DFT results

We ran optB88-vdW on hexagonal Ge1 N1 Ti2 in P6_3/mmc and found that its energy of formation is -1.3 eV per atom.

We ran r2SCAN+D3(BJ) on Ge4AsP3Se4 in P1 and found that its energy of formation is -0.1 eV per atom.

We ran LDA on trigonal Al3 P1 Sb2 in P3m1 and found that its volume is 25 Å³ per atom.

When monoclinic Ba1 In2 Se3 Te1 in C2 (biaxially strained by -3% in the (100) plane, cell otherwise fixed) is calculated with HSE06, the calculated band gap is 2.4 eV.

When tetragonal Cu1 Ni1 Rh1 Ta1 in I-4m2 is calculated with PBEsol, the lowest optical phonon at the zone centre (negative if imaginary) is 148.8 cm⁻¹, the resistivity from phonons at 300 K (in the basal plane) is 15.42 μΩ cm, the resistivity from phonons at 300 K (along c) is 7.886 μΩ cm, the electron-phonon coupling constant λ is 0.213 and the electrons' mean free path at 300 K is 9.928 nm.

When orthorhombic Mo1 Nb1 in Cmmm is calculated with r2SCAN, the volume is 17 Å³ per atom.

When monoclinic Na4 Pd1 Pt1 Se4 in Cm is calculated with r2SCAN, the mean distance from Pt to its 4 nearest neighbours is 2.481 Å and the mean distance from Pd to its 4 nearest neighbours is 2.487 Å.

When hexagonal CoNiP in P-62m is calculated with PBEsol, the density of states within about 0.2 eV of the Fermi level is 0.680 states/eV per atom.

We ran LDA on tetragonal Ag3 Sc2 in I4/mmm and found that its density of states within about 0.2 eV of the Fermi level is 0.658 states/eV per atom.

We ran r2SCAN-L on rhombohedral Cu1 Rh1 S2 in R-3m and found that its calculated band gap is 0.8 eV.

When reidite (zirconium orthosilicate) (at 10 GPa) is calculated with rigid-ion Morse (force field), the volume is 10 Å³ per atom. Experimentally, ZrSiO4 (I41/a) at ambient pressure has a volume of 9.81 Å³/atom (diffraction).

When CrNi5 in P4/mmm is calculated with PBEsol (remark: without LO-TO splitting), the top optical phonon is 306 cm⁻¹.

We ran PBEsol on Sc4As3S in Cmmm (-2% biaxial strain in the (001) plane) and found that its volume is 19 Å³ per atom.

When orthorhombic Ag1 Al1 Co1 Ni1 in Pmm2 is calculated with PBEsol+SOC, the net moment is 0.3 μB per atom.

When Tl2MnCl5Br in I4mm (on the lattice of Cs2MnCl5Br) is calculated with PBEsol, the largest spin moment on one atom is 2.776 μB.

We ran PET-MAD-S 1.6 (machine-learned potential) on rhombohedral Be1 Mg3 S2 Se2 in R3m and found that its elastic constant C44 is 16.84 GPa, its Poisson's ratio (Hill average) is 0.350, its longitudinal speed of sound in a polycrystal is 5.348 km/s, its transverse speed of sound in a polycrystal is 2.568 km/s and its elastic Debye temperature is 305.3 K.

We ran r2SCAN on monoclinic ordered HfPtSTe2.5Se0.5 in Cm and found that its volume is 27 Å³ per atom.

We ran PBEsol on cubic F6 Ga2 Pd1 in Fm-3m and found that its volume is 15 Å³ per atom.

When tetragonal Al3 As5 Sb2 in I-4m2 (at 3 GPa) is calculated with PBEsol, the volume is 25 Å³ per atom.

We ran EAM (force field) on PtPd2 in P-3m1 (+2% biaxial strain in the (0001) plane) and found that its lowest optical phonon at the zone centre (negative if imaginary) is 70.93 cm⁻¹.

When zinc-blende CdTe in F-43m (+1.12% shear strain between [001] and [110]) is calculated with r2SCAN (remark: without LO-TO splitting), the top optical phonon is 136 cm⁻¹. Measurements on unstrained CdTe (F-43m) find a highest zone-centre phonon of 141 cm⁻¹ (Raman scattering).

We ran PBEsol on orthorhombic S3 Te4 Zn7 in Imm2 and found that its volume is 24 Å³ per atom.

We ran HSE06 on tetragonal Cs2AlF5 (dicesium pentafluoroaluminate) in P4/mmm and found that its lattice constant a is 6.635 Å, its lattice constant c is 3.857 Å, its density is 3.793 g/cm³ and its mean distance to the nearest neighbour is 2.133 Å.

When tetragonal HgTe (mercuric telluride) in P4_2/mnm is calculated with HSE06, the calculated band gap is 0.0 eV. Measurements on HgTe (F-43m) find a band gap of 0.0 eV (300 K).

We ran r2SCAN on monoclinic Ag1 Li2 P1 S3 Se1 in Cm and found that its mean electronic relative permittivity is 5.130 and its long-wavelength refractive index (mean over directions) is 2.265.

When SnHfO3 in R3m (-4.5% biaxial strain in the (0001) plane) is calculated with PET-OMAD-S (machine-learned potential), the volume is 13 Å³ per atom.

We ran MACE-MPA-0 (machine-learned potential) on cubic Gd3 S1 Sc1 in Pm-3m (remark: without LO-TO splitting) and found that its top optical phonon is 301 cm⁻¹.

When trigonal Hf1 Nb1 O6 Sc1 in P-31c is calculated with PBEsol, the hole mass (harmonic mean over directions) is 1.088 m_e, the shear modulus (Hill average) is 86.71 GPa, the Young's modulus (Hill average) is 223.3 GPa, the elastic constant C11 is 348.2 GPa and the elastic constant C12 is 163.8 GPa.

We ran HSE06 on tetragonal Bi1 Sb1 Ti2 Zr2 in I4mm and found that its energy of formation is -0.6 eV per atom.

We ran r2SCAN on monoclinic Al1 In1 S2 Se1 in Cc and found that its energy of formation is -1.0 eV per atom.

We ran PBEsol on tetragonal ordered AlP0.8As0.2 in I-4 and found that its energy of formation is -0.5 eV per atom.

We ran SOGGA11 on SrSn5 in P6/mmm (on the lattice of SrIn5) and found that its density of states within about 0.2 eV of the Fermi level is 0.506 states/eV per atom.